Simulation summary

formula; symmetry; measured; functional; remark; result
Mg2CdZn2Te5; I-4m2; -; derived from AMSET without the carriers' screening of phonons (r2SCAN's bands fitted to HSE06's, with spin-orbit coupling), and from the phonons' Boltzmann equation (r2SCAN+rVV10); -; peak figure of merit with electrons at 900 K for the lattice scaled from 300 K 0.25
TaVW; Imma; -; DFT (r2SCAN); -; "density 14.31 g/cm³; energy above competing phases 12 meV/atom; cohesive energy 7.01 eV/atom; states at Fermi level 0.44 per eV per atom"
Tc2Al; I4/mmm; -; DFT (PBEsol); -; magnetic moment 0.00 μB per atom
NaGdGeO4; Pnma; saturation moment per atom = 1.01 μB (polycrystal, in a saturating field, 0.4 K, saturation magnetisation in fields up to 7 T); DFT (r2SCAN); the magnetic order is undecided; magnetic moment 0.00 μB per atom
CsBaBr3; R3c; -; r2SCAN+rVV10; -; volume 45.5 Å³ per atom
Cd5SeS4; Cmc21; -; hybrid DFT (HSE06); -; calculated least direct gap 2.04 eV
CoNiCuGe₂; Pmma; -; DFT (r2SCAN); -; bulk modulus 157 GPa
ZnAl₂GeN₄; I4̄2m; -; full matrix elements in PBEsol, on HSE06's bands; -; electron mobility from full matrix elements 910 cm²/(V s)